DFT results

Mn2YP2 [I4/mmm]; DFT-r2SCAN; calculated band gap: 0.00 eV
Ca2TlRbF6 [Fm-3m]; r2SCAN0; calculated band gap: 7.73 eV
HfBe2Ba2O6 [Immm]; DD-r2SCANH with spin-orbit coupling; calculated band gap: 7.16 eV
pyrite-type platinum diantimonide [Pa-3]; DFT-r2SCAN; calculated band gap: 0.00 eV; vs expt.: band gap 0.1 eV (pyrite, indirect, optical absorption)
YRe3O12 [P63/m]; DFT-HSE06; calculated band gap: 5.67 eV
Bi2AuTm3Gd3 [P-62m]; DFT-r2SCAN (remark: 4f levels left out); calculated band gap: 0.00 eV
tetragonal palladium(II) sulfide; DFT-HSE06; calculated band gap: 0.85 eV; vs expt.: optical gap 1.6 eV (at an unstated temperature)
V4LiNS4 [R-3m]; DFT (LDA); calculated band gap: 0.00 eV
ScFeCo2B2 [Cmmm]; DFT-PBE; calculated band gap: 0.00 eV
BeNaP [P6_3/mmc]; DD-r2SCANH; calculated band gap: 2.55 eV
Sb2SiO5 [Cmc2_1]; DFT-HSE06; calculated band gap: 4.28 eV
magnesium thioaluminate [Pnma]; HSEsol; calculated band gap: 3.98 eV; vs expt.: band gap 4.33 eV (single crystal, 13 K, optical absorption)
CsK4Br5 [I4/m]; r2SCAN+rVV10; calculated band gap: 4.81 eV
Sr2Li11N5 [Cmmm]; DFT-HSE06; calculated band gap: 1.72 eV
tetragonal cuprous sulfide; DFT-HSE06; calculated band gap: 1.74 eV; vs expt.: Cu2S (phase not stated): band gap 1.2 eV
Os2BaLi2O7 [I4/mmm]; DFT-r2SCAN; calculated band gap: 0.77 eV
BeWB [P4/nmm]; DFT-PBE; calculated band gap: 0.00 eV
CaLaAs [I4/mmm]; DFT-HSE06; calculated band gap: 0.00 eV
K3Ag3As2 [R-3m]; DFT-HSE06; calculated band gap: 1.64 eV
SbBO3 [P-1], spin-unpolarized; DFT-r2SCAN; calculated band gap: 3.78 eV
BaPt4Au [P-6m2]; DFT-r2SCAN; calculated band gap: 0.00 eV
BaCsAsP6 [P1]; DFT-HSE06; calculated band gap: 2.37 eV
LaLiSi2S6 [P1]; DFT-HSE06; calculated band gap: 3.36 eV
AuNaC2 [P4/mmm]; DFT-HSE06; calculated band gap: 1.79 eV
PaScSr2O6 [Fm-3m], spin-unpolarized; DFT-r2SCAN; calculated band gap: 3.93 eV
PdICl [P-1]; DFT-HSE06; calculated band gap: 1.56 eV
AgBI4 [Cc]; DFT-HSE06; calculated band gap: 3.50 eV
thallium tetrafluoroaluminate [I4/mcm]; DFT-HSE06; calculated band gap: 5.39 eV
HgAs2O6 [P-31m]; DFT-HSE06; calculated band gap: 2.69 eV
BiBa2TlTe4 [C2/m]; DFT-HSE06; calculated band gap: 1.35 eV
RbMnSbSe3 [Cmc21]; DFT-HSE06; calculated band gap: 1.16 eV
Ta2Hf2O9 [P1]; DFT-HSE06; calculated band gap: 4.78 eV